DFT results

tetragonal Ca2Ni3P4 (space group P-4m2, tetragonal), neutral nickel-on-phosphorus antisite defect (Ni_P) (5-fold site), 36-atom simulation cell | HSE | mean density of states in a window of roughly ±0.4 eV centred on EF 0.362 states/eV per atom
monoclinic KSbSSe (space group Cm, monoclinic) | HSE | calculated band gap 1.5 eV
Pb3Sn2Se5, (010) film, thickness ≈ 9 Å, indexed as {100} in the underlying cubic cell, Ge substituted for the outermost Sn | GGA-PBEsol | ionization potential 4.5 eV
Li3ClI2 (space group Imm2) | PET-OMat-S (machine-learned potential) | ΔHf -1.5 eV atom⁻¹
orthorhombic Ba2CuO3 (space group Immm, orthorhombic), nitrogen substituting for oxygen (N_O) (next to 2 Cu), substitution level 1/15 | HSE (remark: doubtful: it includes the strain energy of another functional's geometry) | energy of substitution 3.9 eV
orthorhombic Co5Si3 (space group Cmmm, orthorhombic) | GGA-PBEsol | net spin moment 0.1 μB per atom
monoclinic K2CdPbO4 (space group P2/m, monoclinic), neutral missing lead atom (V_Pb), 32 atoms per supercell, pure elements as reference | r2SCAN+rVV10 (remark: doubtful: it includes the strain energy of another functional's geometry) | E_form 8.4 eV
orthorhombic CaIrGaSn (010) (space group Cmc21, orthorhombic), film 10.5 angstroms in thickness | HSEsol+SOC | work function 3.0 eV
tetragonal CuSn4 (101) (space group P4/nbm, tetragonal), film 4.3 angstroms in thickness | GGA-PBEsol | work function 4.4 eV
UN2 (space group Fm-3m), (111) surface, 15.1 Å film | r²SCAN | ionization potential 5.6 eV
tetragonal Pt2CuAl3 (space group P-4m2, tetragonal), gallium substituting for aluminum (Ga_Al) (next to 4 Pt), substitution level 1/12 | r2SCAN+SOC | mean density of states in a window of roughly ±0.4 eV centred on EF 0.368 states/eV per atom
1T'-tantalum ditelluride | r2SCAN+D3(BJ) | lattice parameter a 14.81 Å | lattice constant b 3.660 Å | unit-cell edge length c 9.452 Å; vs expt.: a = 14.76, b = 3.63, c = 9.32 Å (X-ray diffraction at room temperature, on the paper's own axes)
monoclinic Pd5AuIn6 (space group P2/m, monoclinic), neutral carbon in an interstitial position (C_i), 24-atom simulation cell | HSE | mean density of states in a window of roughly ±0.4 eV centred on EF 0.218 states/eV per atom
wolframite-type gallium tantalate, silver substituting for tantalum (Ag_Ta), substitution level 1/8 | AM05 (remark: doubtful: it includes the strain energy of another functional's geometry) | energy of substitution 12.2 eV
tetragonal CoNi2Ga3 (101) (space group P4/mmm, tetragonal), film 10.7 angstroms in thickness | HSE | work function 4.2 eV
Mn2ZnO6 (space group P-31m), (10-10) surface, 12.4 Å film | vdW-DF-cx | work function 6.9 eV